Al₅InP₆ (No. 156); DFT (PBEsol); density 2.839 g/cc; mean nearest-neighbor separation 2.383 Å; unit-cell parameter a 3.906 Å; lattice parameter c 19.28 Å; average P-site bond length (first coordination sphere) 2.393 Å
cubic perovskite KSnI3 (Pm-3m); DFT (r2SCAN); density 3.723 g/cc; mean nearest-neighbor separation 3.366 Å; unit-cell parameter a 6.216 Å; mean distance between the potassium site and the 12 closest atoms 4.395 Å
AgNaCl₂ (No. 164); DFT (PBEsol); density 3.990 g/cc; mean nearest-neighbor separation 2.754 Å; unit-cell parameter a 3.934 Å; lattice parameter c 18.80 Å
HfSi₃C₄ (No. 115); DFT (PBEsol); density 5.560 g/cc; mean nearest-neighbor separation 1.933 Å; unit-cell parameter a 3.183 Å; lattice parameter c 9.160 Å; mean distance between the hafnium site and the 4 closest atoms 2.117 Å
ordered SrHf₀.₅Ti₀.₅O₃ (No. 123); DFT (PBEsol) (remark: doubtful: the cells may differ in a second way, such as a distortion that only some of them made, so their differences needn't come from the stated change); density 6.447 g/cc; mean nearest-neighbor separation 2.137 Å
Bi₂LaCsO₇ (No. 123); DFT (r2SCAN); density 6.910 g/cc; mean nearest-neighbor separation 2.233 Å; unit-cell parameter a 4.108 Å; lattice parameter c 11.42 Å; mean distance between the bismuth site and the 5 closest atoms 2.105 Å
Li2Zn2NP (R3m); DFT (PBEsol); density 4.235 g/cc; mean nearest-neighbor separation 2.173 Å; unit-cell parameter a 3.772 Å; lattice parameter c 18.10 Å; average Zn-site bond length (first coordination sphere) 2.411 Å
Zn₂Cd₂Be₃S₇ (No. 160); DFT (PBEsol); density 3.907 g/cc; mean nearest-neighbor separation 2.205 Å; unit-cell parameter a 3.703 Å; lattice parameter c 65.17 Å; average S-site bond length (first coordination sphere) 2.255 Å
OsNbLi₂S₆ (No. 148); DFT (PBEsol); density 4.758 g/cc; mean nearest-neighbor separation 2.360 Å; unit-cell parameter a 6.112 Å; lattice parameter c 15.84 Å; mean distance between the sulfur site and the 3 closest atoms 2.384 Å
InB₃N₄ (No. 44); PBE+D3(BJ); density 3.698 g/cc; mean nearest-neighbor separation 1.526 Å; unit-cell parameter a 2.688 Å; lattice constant b 13.28 Å; lattice parameter c 5.113 Å; mean distance between the indium site and the 3 closest atoms 1.885 Å
Mg₂Li (No. 194); DFT (PBEsol); density 1.439 g/cc; mean nearest-neighbor separation 3.057 Å; unit-cell parameter a 3.130 Å; lattice parameter c 15.11 Å; minimum distance from Mg to any other atom 3.057 Å
rutile NbO2 (P42/mnm); DFT (PBEsol); density 5.968 g/cc; mean nearest-neighbor separation 2.008 Å; unit-cell parameter a 4.911 Å; lattice parameter c 2.882 Å; mean distance between the niobium site and the 6 closest atoms 2.039 Å [experiment: density = 5.9 g/cm³ (rutile type), a = 4.82, c = 2.98 Å (C4 (rutile type))]
ordered Al₀.₅Ga₀.₅Bi (No. 156); DFT (PBE); density 6.396 g/cc; mean nearest-neighbor separation 2.785 Å; unit-cell parameter a 4.544 Å; lattice parameter c 7.473 Å; mean distance between the aluminum site and the 4 closest atoms 2.787 Å
Sn₂CdCuO₆ (No. 146); DFT (PBEsol); density 6.994 g/cc; mean nearest-neighbor separation 2.074 Å; unit-cell parameter a 5.410 Å; lattice parameter c 14.31 Å; mean distance between the copper site and the 6 closest atoms 2.131 Å
Ge2SbScS5 (P3m1); rev-vdW-DF2; density 4.079 g/cc; mean nearest-neighbor separation 2.629 Å; unit-cell parameter a 3.808 Å; lattice parameter c 15.30 Å; average S-site bond length (first coordination sphere) 2.705 Å
ordered Mo₀.₅W₀.₅Se₃ (No. 99); DFT (PBEsol); density 4.744 g/cc; mean nearest-neighbor separation 2.335 Å; unit-cell parameter a 6.617 Å; lattice parameter c 6.025 Å; average Se-site bond length (first coordination sphere) 2.390 Å
CO2 (C2221); DFT (PBE); density 3.005 g/cc; mean nearest-neighbor separation 1.391 Å; unit-cell parameter a 3.934 Å; lattice constant b 7.219 Å; lattice parameter c 6.851 Å; mean distance between the carbon site and the 4 closest atoms 1.399 Å [experiment: CO2 (dry ice, Pa-3): density = 1560 kg/m³]
NiTi₂CN₂ (No. 156); DFT (PBEsol); density 5.498 g/cc; mean nearest-neighbor separation 1.978 Å; unit-cell parameter a 2.997 Å; lattice parameter c 7.551 Å; mean distance between the nickel site and the 6 closest atoms 2.279 Å
Sn2FeTaO6 (P4/mmm); DFT (PBEsol); density 7.723 g/cc; mean nearest-neighbor separation 2.091 Å; unit-cell parameter a 3.938 Å; lattice parameter c 7.906 Å; mean distance between the tin site and the 12 closest atoms 2.799 Å
Mg₃S₂Se (No. 156); DFT (PBEsol); density 2.526 g/cc; mean nearest-neighbor separation 2.465 Å; unit-cell parameter a 4.088 Å; lattice parameter c 19.63 Å; mean distance between the magnesium site and the 4 closest atoms 2.488 Å
TiDySi (No. 129); DFT (PBE); density 6.338 g/cc; mean nearest-neighbor separation 2.789 Å; unit-cell parameter a 4.059 Å; lattice parameter c 7.584 Å; mean distance between the dysprosium site and the 9 closest atoms 3.162 Å [experiment: a = 4.025 Å (powder X-ray diffraction)]
MoTi (Pm-3m); DFT (PBEsol); density 7.813 g/cc; mean nearest-neighbor separation 2.708 Å; unit-cell parameter a 3.127 Å; mean distance between the molybdenum site and the 8 closest atoms 2.708 Å
NiPdRu₂Si₄ (No. 6); DFT (PBE); density 7.289 g/cc; mean nearest-neighbor separation 2.395 Å; unit-cell parameter a 5.598 Å; lattice constant b 3.065 Å; lattice parameter c 6.366 Å; conventional unit cell angle β 90.07 °
KMgLaH6 (P3m1); DFT (r2SCAN); density 3.285 g/cc; mean nearest-neighbor separation 2.061 Å; unit-cell parameter a 5.410 Å; lattice parameter c 4.155 Å; mean distance between the lanthanum site and the 6 closest atoms 2.478 Å
InBAl₄N₆ (No. 8); DFT (PBEsol); density 4.241 g/cc; mean nearest-neighbor separation 1.799 Å; unit-cell parameter a 11.52 Å; lattice constant b 3.082 Å; lattice parameter c 7.239 Å; conventional unit cell angle β 104.6 °
HfSi3O8 (C2); DFT (PBE); density 2.954 g/cc; mean nearest-neighbor separation 1.654 Å; unit-cell parameter a 7.533 Å; lattice constant b 7.673 Å; lattice parameter c 7.600 Å; conventional unit cell angle β 90.04 °
rutile (TiO₂); DFT (PBEsol); density 4.257 g/cc; mean nearest-neighbor separation 1.947 Å; unit-cell parameter a 4.598 Å; lattice parameter c 2.947 Å; minimum distance from Ti to any other atom 1.947 Å [experiment: density = 4.26 g/cm³ (rutile, specific gravity), a = 4.59, c = 2.96 Å (powder, X-ray diffraction)]
Pb2AsNbO6 (Pmm2); DFT (PBEsol); density 7.815 g/cc; mean nearest-neighbor separation 1.997 Å; unit-cell parameter a 4.026 Å; lattice constant b 8.116 Å; lattice parameter c 4.410 Å; mean distance between the niobium site and the 5 closest atoms 1.959 Å
PtRu₃ (No. 221); DFT (PBEsol); density 15.10 g/cc; mean nearest-neighbor separation 2.686 Å; unit-cell parameter a 3.799 Å; mean distance between the ruthenium site and the 12 closest atoms 2.686 Å
VCuCsN₂ (No. 115); DFT (PBEsol); density 5.488 g/cc; mean nearest-neighbor separation 2.184 Å; unit-cell parameter a 3.513 Å; lattice parameter c 6.754 Å; mean distance between the cesium site and the 10 closest atoms 3.299 Å
GdLuTe₂ (No. 166); DFT (PBEsol); density 8.812 g/cc; mean nearest-neighbor separation 3.003 Å; unit-cell parameter a 4.269 Å; lattice parameter c 21.04 Å; mean distance between the gadolinium site and the 6 closest atoms 3.071 Å
Ge₂ZrSiO₆ (No. 25); DFT (PBEsol); density 4.932 g/cc; mean nearest-neighbor separation 1.858 Å; unit-cell parameter a 3.808 Å; lattice constant b 7.161 Å; lattice parameter c 4.453 Å; mean distance between the silicon site and the 5 closest atoms 1.784 Å